Simulation summary

hafnium pentatelluride [Cmcm, no. 63], -1.5% [100] uniaxial strain
functional: SCAN+rVV10
volume: 32.9 Å^3/atom
measured: unstrained HfTe5 (Cmcm): volume = 32.95 Å³/atom (diffraction)

BGaN2 [P-6m2, no. 187]
functional: r2SCAN+rVV10
volume: 12.5 Å^3/atom

ZrPdGe [P63mc]
functional: r2SCAN
volume: 17.8 Å^3/atom

Mo4V3 [I4/mmm, no. 139]
functional: PBEsol
volume: 14.2 Å^3/atom

CO2 [P42/mnm]
functional: HSE06+D3
remark: doubtful: two programs disagree under rVV10
volume: 15.1 Å^3/atom
measured: CO2 (Pa-3): volume = 14.82 Å³/atom (150 K, diffraction)

AlCoGaLa [Cmc21, no. 36]
functional: PBEsol
volume: 18.1 Å^3/atom

C4H6N2Te2Pb [Pmmn], at 1 GPa
functional: r2SCAN+D3(BJ)
volume: 15.5 Å^3/atom

BiNO2F6 [Cmmm]
functional: LDA
remark: doubtful: it relaxed to a cell whose proportions differ from the given one's by over 8%
volume: 12.4 Å^3/atom